First-principles data

We ran DD-r²SCANH with spin-orbit coupling on pyroxene-type GaBiO3 and found that its calculated band gap is 3.6 eV.

When Bi8Y7Sr16SiO48 [P-1] is calculated with r²SCANh, the calculated density is 6.43 g/cc.

When the La4GeTe3 (201) surface [Cmmm] is calculated with r²SCAN+rVV10, the electron work function is 2.9 eV.

When ZrSrN2 [R-3m] is calculated with DFT-r2SCAN, the mean atomic volume is 15 Å^3/atom.

When V3CaO8 [C2/m] is calculated with DFT-HSE06, the calculated band gap is 2.4 eV.

When BeAgCu3Y [R3m] is calculated with DFT-r2SCAN, the heat of formation is -0.2 eV/atom.

We ran DFT-r2SCAN on Zr4LaN4 [I4/m] and found that its calculated band gap is 0.0 eV.

We ran DFT-r2SCAN on the BeCdS2 (110) surface [I-42d] and found that its E_surf is 0.5 J/m^2.

We ran DFT-r2SCAN on Zr2CuSb3 [P-4m2] and found that its net magnetic moment μ is 0.0 μ_B/atom.

When Al3GaN4 [Cm] is calculated with derived from a search for surface states (r²SCAN) (remark: may differ on a face or cut of like energy), the fraction of the bulk semilocal band gap retained at the surface is 71 %.

We ran DFT-r2SCAN on NbZr2C3 [Pnma] and found that its bulk modulus is 257 GPa.

When ZnCdSi2As4 [I-4] is calculated with DFT-HSE06, the calculated smallest direct band-gap energy Eg,dir is 1.70 eV.

When Ca3SrSi4 [Pmm2] is calculated with DFT-r2SCAN, the calculated density is 2.69 g/cc, the E_compound − E_competing phases is 10 meV per atom, the E_coh is 3.92 eV/atom and the DOS at EF is 0.35 per eV per atom.

When YAl7Te16O44 [P1] is calculated with r²SCANh, the calculated fundamental gap including spin–orbit effects is 4.06 eV, the calculated density is 5.00 g/cc and the E_compound − E_competing phases is 24 meV per atom.

We ran DFT-r2SCAN on lithiotantite (Ta3LiO8) and found that its optical dielectric constant calculated with r2SCAN is 4.67.

We ran RPBE on the Cu6ZrSi2 (102) surface [P4/mmm] and found that its electron work function is 4.2 eV.

We ran HSE06 with spin-orbit coupling on CaBaSi [Pnma] and found that its calculated band gap is 0.7 eV.

When Sn2GaSb [I-42d] is calculated with r²SCAN+rVV10, the net magnetic moment μ is 0.0 μ_B/atom.

When rock-salt CaTe [Fm-3m] is calculated with an optimally tuned hybrid (PBE-based), the optimally tuned short-range exact-exchange fraction is 39.5 % and the spread of the Wannier function used for tuning is 2.99 Å².

We ran DD-RSH-CAM with spin-orbit coupling on HgLa2O4 [C2/m] and found that its calculated band gap is 4.9 eV.

When MoIn24Si23O72 [C2] is calculated with DFT-r2SCAN, the mean atomic volume is 13 Å^3/atom.

When ZnSr2Li [Amm2] (compare: mixture) is calculated with RPBE, the volume V from the Hammer–Hansen–Nørskov functional (RPBE) is 36.52 Å^3/atom and the energy of formation E_f at the RPBE level is -0.101 eV/atom.

When Zn2Li3SbO6 [C2/m] is calculated with a hybrid's calculation of manganese's light (HSE06 ΔSCF on r²SCAN+U's structure, scaled to measurement), the luminescence energy of divalent manganese is 1.438 eV.

When AlZnAsS [R3m] is calculated with the study of doping limits (r²SCAN+rVV10, against HSE06's band edges), the EC − EF at the n-type doping limit is 0.75 eV.